Simulation summary

Calculations on VBaKO4 (space group Pnma, #62) with HSE yield a calculated band gap of 5.64 eV.
Calculations on ZnAl2GeN4 (space group I-42m) with HSE yield a calculated band gap of 4.23 eV.
With HSE, we obtain for Bi6O8S (space group R-3, #148) a calculated band gap of 2.97 eV.
Calculations on MoTl2O4 (space group C2, #5) with DD-r²SCANH with spin-orbit coupling yield a calculated band gap of 4.49 eV.
Calculations on ReSc6O12 (space group R-3, #148) with HSE yield a calculated band gap of 1.75 eV.
With HSE, we obtain for Tl4ZrS4 (space group P-1) a calculated band gap of 2.08 eV.
Calculations on ScYSe2 (space group R3m, #160) with HSE06 with spin-orbit coupling yield a calculated band gap of 0.00 eV.
With HSE, we obtain for trirutile Ta2MgO6 a calculated band gap of 4.46 eV. As measured, Ta2MgO6 (P42/mnm) has a band gap of 4.28 eV (absorption edge in optical transmission).